Within MACE-MPA-0 (machine-learned potential), Zr2MoSnTe8 (space group P2/m) (remark: doubtful: it relaxed to a cell whose proportions differ from the given one's by over 8%; without LO-TO splitting) is found to have a highest-frequency Γ mode without LO–TO splitting of 173 cm-1.
Within HSE06, Sr2SnRuO6 (space group P4/mmm) is found to have a magnetization M of 0.2 Bohr magnetons per atom.
Within PET-OMat-S+D3(BJ) (machine-learned potential), BaSrHf2O6 (space group P4/mmm) is found to have a cell volume per atom of 14 Å³ per atom.
Within r2SCAN, Ti3NbSi2Pb2 (space group Pmmm) (at 16 gigapascals) is found to have a unit cell dimension a of 3.746 angstrom, a lattice constant b of 4.481 angstrom, a c of 7.786 angstrom, a ρ_calc of 8.984 g/cm3, an average nearest-neighbor distance ⟨d_NN⟩ of 2.689 angstrom and an average distance from the Pb site to its 12 nearest neighbors of 2.864 angstrom.
Within MACE-MPA-0 (machine-learned potential), ZnSe (space group P63/mmc) is found to have a cell volume per atom of 19 Å³ per atom. In experiments on ZnSe (F-43m), the volume is 22.76 Å³/atom (diffraction).
Cu2CdZrSe4 (space group I-42m) was studied in r2SCAN (remark: doubtful), where its electron band mass equals 0.78 mₑ.
PtSnWTe6 (space group P3m1) was studied in rev-vdW-DF2, where its E_f equals 0.0 eV per atom.
Ba3ZrTi2O9 (space group Pmm2) (uniaxial strain ∥ [010]: -2.4%) was studied in r2SCAN, where its calculated band gap equals 2.7 eV.
Within PBE, SnWO5 (space group Pm) ((001) in-plane biaxial strain of +0.8%) is found to have an orientationally averaged effective hole mass (harmonic average) of 2.148 mₑ.
Within MACE-MPA-0 (machine-learned potential), Zn2SSe (space group R-3m) (remark: without LO-TO splitting) is found to have a highest-frequency Γ mode without LO–TO splitting of 224 cm-1.
SrRu2As2 (space group I4/mmm) was studied in PBEsol, where its cell volume per atom equals 19 Å³ per atom.
Within r2SCAN, Sn2STe (space group P4/mmm) (lattice fixed to that of Ge2STe) is found to have an average nearest-neighbor distance ⟨d_NN⟩ of 2.861 angstrom and an average distance from the Sn site to its 6 nearest neighbors of 2.861 angstrom.